Q: What does DFT-r2SCAN give for Mg3Zn3Se5Te (space group P3m1) (remark: without LO-TO splitting)?
A: The highest optical phonon frequency at Γ is 328 cm⁻¹.

Q: What does DFT-PBEsol give for monoclinic Cs2TlInCl4 (space group P2/m, no. 10) (remark: without LO-TO splitting)?
A: The highest optical phonon frequency at Γ is 143 cm⁻¹.

Task: estimate the HISS result for tetragonal PtZnSi4N4 (space group P4_2/mcm, no. 132) (remark: without LO-TO splitting).
Answer: highest optical phonon frequency at Γ 1428 cm⁻¹

Q: What does SevenNet-l3i5 (machine-learned potential) give for hexagonal Ta2WReP4 (space group P-6m2, no. 187) (remark: without LO-TO splitting)?
A: The highest optical phonon frequency at Γ is 428 cm⁻¹.

Q: What does EAM (force field) give for orthorhombic TaMo3Au2 (space group Amm2, no. 38) (remark: doubtful: it relaxed to a cell whose proportions differ from the given one's by over 8%; without LO-TO splitting)?
A: The highest optical phonon frequency at Γ is 226 cm⁻¹.

Q: What does DFT-HSE06 give for hexagonal Cu3Sn (space group P6_3/mmc, no. 194) ((0001) in-plane biaxial strain of +1%) (remark: without LO-TO splitting)?
A: The highest optical phonon frequency at Γ is 203 cm⁻¹.

Task: estimate the MACE-MPA-0 (machine-learned potential) result for hexagonal MnO (space group P6_3mc, no. 186) (remark: not the ground state; without LO-TO splitting).
Answer: highest optical phonon frequency at Γ 352 cm⁻¹
As measured, MnO (Fm-3m) has a highest zone-centre phonon of 267 cm⁻¹ (295 K, infrared reflectivity).

Task: estimate the PET-MAD-S 1.6 (machine-learned potential) result for cubic Ca3NF3 (space group Pm-3m, no. 221) (remark: without LO-TO splitting).
Answer: highest optical phonon frequency at Γ 378 cm⁻¹

Task: estimate the DFT-HSE06 result for orthorhombic Mo2ZrN (space group Cmmm, no. 65) (same cell size and shape as Hf2ZrN) (remark: without LO-TO splitting).
Answer: highest optical phonon frequency at Γ 421 cm⁻¹

Q: What does Stillinger-Weber (force field) give for rhombohedral Cd2Zn3SSe4 (space group R3m, no. 160) (remark: without LO-TO splitting)?
A: The highest optical phonon frequency at Γ is 423 cm⁻¹.

Task: estimate the DFT-PBEsol result for NaSr2AsO (space group P4/mmm) (remark: doubtful: two programs disagree under PBEsol; without LO-TO splitting).
Answer: highest optical phonon frequency at Γ 391 cm⁻¹

Task: estimate the DFT-PBEsol result for monoclinic GaSc2BP4 (space group Pm, no. 6) (remark: without LO-TO splitting).
Answer: highest optical phonon frequency at Γ 660 cm⁻¹

Task: estimate the vdW-DF-cx result for greenockite (CdS) (remark: without LO-TO splitting).
Answer: highest optical phonon frequency at Γ 295 cm⁻¹
Measurements on CdS (F-43m) find a highest zone-centre phonon of 246 cm⁻¹ (film, 4.1 nm, 100 K, in situ resonant Raman).

Q: What does MEAM (force field) give for omega-phase Ti (remark: without LO-TO splitting)?
A: The highest optical phonon frequency at Γ is 253 cm⁻¹.

Q: What does PET-OMat-S (machine-learned potential) give for trigonal ordered Sc0.5In0.5N (space group P3m1, no. 156) (remark: without LO-TO splitting)?
A: The highest optical phonon frequency at Γ is 557 cm⁻¹.

Q: What does r2SCAN+D3(BJ) give for Zr2S2SeTe (space group P3m1) (+1.5% biaxial strain in the (0001) plane) (remark: without LO-TO splitting)?
A: The highest optical phonon frequency at Γ is 309 cm⁻¹.

Task: estimate the MACE-MPA-0 (machine-learned potential) result for tetragonal RbKZnO2 (space group I4mm, no. 107) (remark: without LO-TO splitting).
Answer: highest optical phonon frequency at Γ 717 cm⁻¹

Q: What does PET-MAD-S 1.6 (machine-learned potential) give for orthorhombic ordered ZnS0.25Se0.75 (space group Pmmm, no. 47) (remark: without LO-TO splitting)?
A: The highest optical phonon frequency at Γ is 219 cm⁻¹.

Q: What does DFT-HSE06 give for triclinic Lu3CuO6 (space group P-1, no. 2) (remark: without LO-TO splitting)?
A: The highest optical phonon frequency at Γ is 656 cm⁻¹.

Q: What does vdW-DF2 give for LiI (space group P-3m1) (+1% uniaxial strain along [1-100], other dimensions held) (remark: without LO-TO splitting)?
A: The highest optical phonon frequency at Γ is 272 cm⁻¹.
Measurements on LiI (Fm-3m) find a highest zone-centre phonon of 144 cm⁻¹ (film, far-infrared transmission).

Task: estimate the DFT-r2SCAN result for trigonal EuMn2P2 (space group P-3m1, no. 164) (remark: without LO-TO splitting).
Answer: highest optical phonon frequency at Γ 353 cm⁻¹

Q: What does DFT-HSE06 give for orthorhombic CoB (space group Pnma, no. 62) ([001], [010] shear strain component = +4.5%) (remark: without LO-TO splitting)?
A: The highest optical phonon frequency at Γ is 746 cm⁻¹.

Task: estimate the DFT-r2SCAN result for cubic TaZrMo4 (space group F-43m, no. 216) (remark: without LO-TO splitting).
Answer: highest optical phonon frequency at Γ 347 cm⁻¹

Q: What does WC give for BaWO3 (space group Pm-3m) (remark: without LO-TO splitting)?
A: The highest optical phonon frequency at Γ is 577 cm⁻¹.